{"formula": "Ti2Pd3NiGe3", "sg": "Amm2", "xc": "rev-vdW-DF2", "density of states within about 0.2 eV of the Fermi energy [states/eV per atom]": 0.965}
{"formula": "Ba2RuFeS6", "sg": "Fm-3m", "xc": "DFT-PBEsol", "V/N [Å³/atom]": 20.4}
{"formula": "Ta5Pd2", "sg": "I4/mmm", "xc": "PBEsol+DMFT", "largest long-lived d-shell local moment in the paramagnetic state [Bohr magnetons]": 0.004, "max. d-shell μ_inst [Bohr magnetons]": 0.802, "m*/m_band": 1.004}
{"formula": "La3Cr2N6", "sg": "I4/mmm", "case": "spins alternating (100) planes", "xc": "DFT (r2SCAN)", "net magnetization [Bohr magnetons per atom]": 0.00}
{"formula": "Ta8GaP3", "sg": "P422", "xc": "DFT (r2SCAN)", "density of states within about 0.4 eV of the Fermi energy [states/eV per atom]": 0.515}
{"formula": "GdY3Al4O12", "sg": "Pm", "xc": "SevenNet-0 (machine-learned potential)", "incompressibility [GPa]": 184}
{"formula": "CuMnO2", "sg": "P-1", "case": "+2% uniaxial strain along [100]", "xc": "DFT (r2SCAN)", "V/N [Å³/atom]": 11.6, "lab value": "unstrained CuMnO2 (C2/m): volume 11.38 Å³/atom (diffraction)"}
{"formula": "LaMnSbO6", "sg": "P312", "case": "+2% biaxial strain in the (0001) plane", "xc": "r²SCAN+rVV10", "net magnetization [Bohr magnetons per atom]": 0.33}